{"compound": "CaPb4S5", "space_group": "Immm", "system": "neutral Pb vacancy (site 1 of 2), 30-atom cell", "method": "WC", "theoretical widest band gap in the vicinity of the Fermi level [eV]": 1.092, "theoretical energy of the lowest unoccupied state relative to the highest occupied state [eV]": 0.000}
{"compound": "Mg₃Cd₃Zn₂S₈ (magnesium cadmium zinc sulfide)", "space_group": "P4̄, No. 81", "system": "V(Zn)⁰ (site 1 of 2), 32-atom cell", "method": "WC", "remark": "doubtful: the cell, or its vacuum, may be too small for this result", "theoretical widest band gap in the vicinity of the Fermi level [eV]": 1.872, "theoretical energy of the lowest unoccupied state relative to the highest occupied state [eV]": 0.000}
{"compound": "Sr₂MgS₃ (strontium magnesium sulfide)", "space_group": "P3̄m1, No. 164", "system": "Cuᵢ⁰, 24-atom cell", "method": "HSE06", "theoretical widest band gap in the vicinity of the Fermi level [eV]": 2.965, "theoretical energy of the lowest unoccupied state relative to the highest occupied state [eV]": 0.000}
{"compound": "Na₁₂Np₄O₁₅N", "space_group": "Cmm2, No. 35", "method": "r2SCAN", "theoretical widest band gap in the vicinity of the Fermi level [eV]": 0.342, "theoretical energy of the lowest unoccupied state relative to the highest occupied state [eV]": 0.067}
{"compound": "Ag₂TeS₂Se", "space_group": "Cc, No. 9", "method": "mTASK", "theoretical widest band gap in the vicinity of the Fermi level [eV]": 1.932, "theoretical energy of the lowest unoccupied state relative to the highest occupied state [eV]": 1.932}
{"compound": "Mg₂CdSe₂Te", "space_group": "Cm, No. 8", "system": "Zn(Cd), 1 in 6", "method": "r2SCAN", "theoretical widest band gap in the vicinity of the Fermi level [eV]": 2.492, "theoretical energy of the lowest unoccupied state relative to the highest occupied state [eV]": 2.492}
{"compound": "MgZn2Se2Te", "space_group": "Imm2", "method": "r²SCAN+rVV10", "theoretical widest band gap in the vicinity of the Fermi level [eV]": 1.753, "theoretical energy of the lowest unoccupied state relative to the highest occupied state [eV]": 1.753}
{"compound": "post-perovskite magnesium metagermanate", "system": "Ni(Mg), 1 in 6", "experiment": "undoped MgGeO3 (Pbca): optical gap 5.68 eV (polycrystal, 295 K, diffuse reflectance)", "method": "DD-PBE0", "theoretical widest band gap in the vicinity of the Fermi level [eV]": 5.378, "theoretical energy of the lowest unoccupied state relative to the highest occupied state [eV]": 5.378, "net spin magnetization integrated over the cell [μB]": 2, "max. atomic spin moment ms [μB]": 1.718}
{"compound": "BiTeO₄", "space_group": "Cc, No. 9", "system": "V(O)⁰ (site 8 of 8), 24-atom cell", "method": "PBEsol", "theoretical widest band gap in the vicinity of the Fermi level [eV]": 1.606, "theoretical energy of the lowest unoccupied state relative to the highest occupied state [eV]": 1.606}
{"compound": "CrPO₄F", "space_group": "C2/c, No. 15", "system": "N(O) (site 1 of 2), 1 in 16", "method": "r2SCAN", "remark": "doubtful", "theoretical widest band gap in the vicinity of the Fermi level [eV]": 0.768}
{"compound": "chalcopyrite zinc silicon arsenide", "space_group": "I4̄2d, No. 122", "experiment": "band gap 1.7 eV", "method": "M08-SO", "theoretical widest band gap in the vicinity of the Fermi level [eV]": 3.358, "theoretical energy of the lowest unoccupied state relative to the highest occupied state [eV]": 3.358}
{"compound": "LiNbO3-type magnesium metatitanate", "system": "Ta(Ti), 1 in 8", "experiment": "undoped MgTiO3 (R-3): band gap 3.7 eV (298 K)", "method": "HSE06", "theoretical widest band gap in the vicinity of the Fermi level [eV]": 4.638, "theoretical energy of the lowest unoccupied state relative to the highest occupied state [eV]": 0.000, "net spin magnetization integrated over the cell [μB]": 1, "max. atomic spin moment ms [μB]": 0.258}
{"compound": "Zn₃In₂Se₆ (zinc indium selenide)", "space_group": "R3, No. 146", "method": "DD-r²SCANH", "theoretical widest band gap in the vicinity of the Fermi level [eV]": 2.094, "theoretical energy of the lowest unoccupied state relative to the highest occupied state [eV]": 2.094}
{"compound": "platinum monosulfide", "space_group": "P4₂/m, No. 84", "experiment": "PtS (tetragonal, B17, P42/mmc): optical gap 0.8 eV (polycrystal)", "method": "DD-r²SCANH", "theoretical widest band gap in the vicinity of the Fermi level [eV]": 0.836, "theoretical energy of the lowest unoccupied state relative to the highest occupied state [eV]": 0.836}
{"compound": "AlAsSe₃", "space_group": "C2/m, No. 12", "method": "GW (G0W0@r²SCAN)", "theoretical widest band gap in the vicinity of the Fermi level [eV]": 1.838, "theoretical energy of the lowest unoccupied state relative to the highest occupied state [eV]": 1.838}
{"compound": "Sr₃MgV₂O₉ (strontium magnesium vanadium oxide)", "space_group": "P3̄m1, No. 164", "method": "SCAN0", "theoretical widest band gap in the vicinity of the Fermi level [eV]": 3.550, "theoretical energy of the lowest unoccupied state relative to the highest occupied state [eV]": 3.550}
{"compound": "Sr₂PtH₄ (strontium platinum hydride)", "space_group": "I4/mmm, No. 139", "system": "V(H)⁰ (12-fold site), 35-atom cell", "method": "HSE06", "theoretical widest band gap in the vicinity of the Fermi level [eV]": 1.240, "theoretical energy of the lowest unoccupied state relative to the highest occupied state [eV]": 0.000}
{"compound": "InGa₆As₇ (indium gallium arsenide)", "space_group": "I4̄m2, No. 119", "system": "In(Ga)⁰ (site 3 of 3), 28-atom cell", "method": "DD-r²SCANH", "theoretical widest band gap in the vicinity of the Fermi level [eV]": 1.155, "theoretical energy of the lowest unoccupied state relative to the highest occupied state [eV]": 1.155}
{"compound": "In4Ga4S3Se5", "space_group": "P3m1", "system": "neutral Ga vacancy (next to 1 In and 3 S), 48-atom cell", "method": "r²SCAN+rVV10", "remark": "doubtful: the moment doesn't fit the electron count, so bands are partly filled on this k-mesh", "theoretical widest band gap in the vicinity of the Fermi level [eV]": 0.255, "theoretical energy of the lowest unoccupied state relative to the highest occupied state [eV]": 0.000}
{"compound": "zincite (zinc(II) oxide)", "system": "Se(O), 1 in 24", "experiment": "undoped ZnO (wurtzite, P63mc): band gap 3.37 eV (bulk)", "method": "HSE06", "theoretical widest band gap in the vicinity of the Fermi level [eV]": 2.230, "theoretical energy of the lowest unoccupied state relative to the highest occupied state [eV]": 2.230}
{"compound": "KSn₂Se₄ (potassium tin selenide)", "space_group": "P1, No. 1", "method": "HSE06", "theoretical widest band gap in the vicinity of the Fermi level [eV]": 2.027, "theoretical energy of the lowest unoccupied state relative to the highest occupied state [eV]": 2.027}
{"compound": "WMo₃S₂Te₆", "space_group": "Pmm2, No. 25", "method": "PBE0", "theoretical widest band gap in the vicinity of the Fermi level [eV]": 1.663, "theoretical energy of the lowest unoccupied state relative to the highest occupied state [eV]": 1.663}
{"compound": "Ca₄Sb₂S", "space_group": "I4̄2d, No. 122", "system": "Hᵢ⁰, 28-atom cell", "method": "HSE06", "theoretical widest band gap in the vicinity of the Fermi level [eV]": 1.668, "theoretical energy of the lowest unoccupied state relative to the highest occupied state [eV]": 0.000}
{"compound": "Rb2CaZn2S4", "space_group": "C2/m", "method": "HSE06", "theoretical widest band gap in the vicinity of the Fermi level [eV]": 3.487, "theoretical energy of the lowest unoccupied state relative to the highest occupied state [eV]": 3.487}